DFT results

crystal; symmetry; system; experimental value; theory; remark; result
trigonal Al4NAsSb2; P3m1; on the lattice of Ga4NAsSb2; -; r²SCAN; -; density of states within about 0.2 eV of the Fermi level 0.133 states/eV per atom
rhombohedral CdGe2; R-3m; -; -; PBEsol; -; "elastic constant C13 42.08 GPa; elastic constant C33 84.97 GPa; elastic constant C44 11.17 GPa; Poisson's ratio (Hill average) 0.354; longitudinal speed of sound in a polycrystal 3.470 km/s; transverse speed of sound in a polycrystal 1.651 km/s"
monoclinic B4PAsBiSb; Pm; -; -; r2SCAN0; -; calculated smallest direct gap 1.710 eV
rhombohedral Zr4N3; R3m; -1.6% biaxial strain in the (0001) plane; -; LAK; doubtful: the average over energy may be far from the value at the Fermi level itself, and can even change the other way; density of states within about 0.2 eV of the Fermi level 0.624 states/eV per atom
tetragonal CClN; I4mm; at 3 GPa; -; rVV10; doubtful: two programs disagree under rVV10; electron effective mass 1.10 m_e
monoclinic Se2S; C2; -; -; r2SCAN+D3(BJ); -; "shear modulus (Hill average) 9.72 GPa; Young's modulus (Hill average) 24.72 GPa; Poisson's ratio (Hill average) 0.271"
hexagonal FeB2; P6/mmm; -; volume = 8.12 Å³/atom (diffraction); WC; -; volume 7 Å³/atom
2H delafossite YCuO2; -; -; a = 3.522, c = 11.42 Å (powder); r²SCAN; -; "lattice constant a 3.531 Å; lattice constant c 11.37 Å; density 4.991 g/cm³; mean distance to the nearest neighbour 1.933 Å; shortest distance from Cu to its first shell of neighbours 1.816 Å; longest distance from Cu to its first shell of neighbours 1.816 Å"
chalcopyrite MgSiP2; I-42d; -; band gap = 2.03 eV (chalcopyrite, 298 K, pseudodirect, E perpendicular to c, photoconductivity); GAM; -; calculated band gap 1.8 eV
orthorhombic AlBiSe; Cmc2_1; -; -; OFR2; doubtful: it includes the strain energy of another functional's geometry; formation energy -0.4 eV/atom
tetragonal ScIrNiGe2; I-4m2; -; -; SevenNet-0 (machine-learned potential); without LO-TO splitting; highest zone-center phonon 289 cm-1
monoclinic Mo5Ru3Ni2; Cm; at 10 GPa; -; r2SCAN+rVV10; -; volume 13 Å³/atom
monoclinic Cr2Pd3Pt5; Pm; spins ferromagnetic; -; PBEsol; -; "density of states within about 0.2 eV of the Fermi level 1.387 states/eV per atom; spin polarisation near the Fermi level 21.87 %; largest spin moment on one atom 2.352 μB"
tetragonal Ca2Ir3As4; P4mm; -; -; mBEEF; -; density of states within about 0.2 eV of the Fermi level 0.344 states/eV per atom
tetragonal Hf2NbGa2; P4/mbm; -; -; r²SCAN; -; "density of states within about 0.2 eV of the Fermi level 0.793 states/eV per atom; shear modulus (Hill average) 90.63 GPa; Young's modulus (Hill average) 224.7 GPa; elastic constant C11 265.0 GPa; elastic constant C12 86.05 GPa; elastic constant C13 98.96 GPa"
orthorhombic NaTi2O4; Imm2; -; -; LAK; doubtful: it includes the strain energy of another functional's geometry; energy relative to the Pnma structure 127.2 meV/atom
trigonal ordered Si0.5Ge0.5; P-3m1; -; -; r²SCAN; -; volume 21 Å³/atom
trigonal CsMnVF6; P312; -; -; MACE-MPA-0 (machine-learned potential); -; lowest optical phonon at the zone centre (negative if imaginary) 38.66 cm⁻¹
rhombohedral Na8SF6; R-3; -; -; PBEsol; -; formation energy -2.3 eV/atom
monoclinic Li2In2SiS6; Cc; -; -; PBEsol; -; elastic Debye temperature 270.9 K
Sr2TeSe2; I4/mmm; -; -; SG4; -; electron effective mass 0.30 m_e
InGa6N7; R3m; -; -; PBEsol; -; volume 12 Å³/atom
orthorhombic WCuAl; Imma; -; -; PBEsol; -; formation energy -0.1 eV/atom
KF; Fm-3m; -; band gap = 10.8 eV; TASK; -; calculated smallest direct gap 10.07 eV